Calculated properties

formula; symmetry; case; method; remark; computed band gap [eV]; lab value
CuS; P42/mmc; +2% biaxial strain in the (001) plane; revPBE; -; 0.00; -
chromium molybdenum oxide CrMoO6; P4/mmm; at p = 7.5 GPa; DFT-LDA; doubtful; 0.00; -
BiSb3SeTe5; Cm; biaxial ε∥ = -2.4%, (100) plane; HSE06@PBE; -; 0.15; -
mercury zinc oxide HgZnO2; P3m1; with the lattice vectors of CdZnO2; DFT (PBE); -; 0.00; -
cubic lanthanum aluminate; Pm-3m; uniaxially strained by -3% along [001]; HSE06@PBE; -; 4.81; unstrained LaAlO3 (amorphous): band gap 5.6 eV
VPtNi; Pmmm; +1.5% biaxial strain in the (001) plane; WC; -; 0.00; -
magnesium zinc sulfide MgZn3S4; Pmm2; biaxial ε∥ = +1%, (001) plane; HSE06@PBE; -; 3.30; Zn0.75Mg0.25S (alloy, P63mc): band gap 3.95 eV (film, 300 K, optical transmission)
FeSi-type RuSi; P213; -; DFT (PBEsol); -; 0.21; band gap 0.31 eV (activated resistivity)
scandium aluminum nitride ScAlN2; P4/mmm; biaxial ε∥ = +1.2%, (100) plane; HSE06 hybrid DFT; -; 1.79; -
InAlN2O8; C2; -; GW (G0W0@PBE); -; 5.50; -
RuFe; Cmmm; at 16 GPa; DFT-LDA; -; 0.00; -
hexagonal lanthanum oxide; P-3m1; +3% (0001) biaxial strain, out-of-plane dimension fixed; r2SCANh+D4; -; 4.82; unstrained La2O3 (hexagonal, P-3m1): band gap 5.8 eV